Calculated properties

When Zn$_2$P$_2$S$_6$ (space group No. 12) is calculated with r2SCAN, the mean atomic volume is 20.8 Å^3/atom.
We ran OFR2 on delta-AuSn (space group No. 194) and found that its mean atomic volume is 22.6 Å^3/atom. Measurements on it find a volume of 22.35 Å³/atom (diffraction).
When Ga$_2$Sn$_2$S$_5$ (space group No. 33) is calculated with PBEsol, the mean atomic volume is 22.9 Å^3/atom. As measured, it has a volume of 23.33 Å³/atom (diffraction).
We ran vdW-DF-cx on B2 RhAl and found that its mean atomic volume is 13.2 Å^3/atom.
When half-Heusler DyNiSb is calculated with MS2, the mean atomic volume is 20.4 Å^3/atom. Experiment gives it a volume of 20.92 Å³/atom (diffraction).
We ran PBEsol on AlB2-type ZrB$_2$ and found that its mean atomic volume is 10.1 Å^3/atom. Experiment gives ZrB2 (P6/mmm) a volume of 10.18 Å³/atom (diffraction).
When cubic perovskite CaZrO$_3$ is calculated with vdW-DF3-opt2, the mean atomic volume is 13.9 Å^3/atom. Experiment gives it a volume of 12.99 Å³/atom (diffraction).
When C15 GdFe2 (space group Fd-3m) is calculated with revPBE+D3, the mean atomic volume is 15.2 Å^3/atom.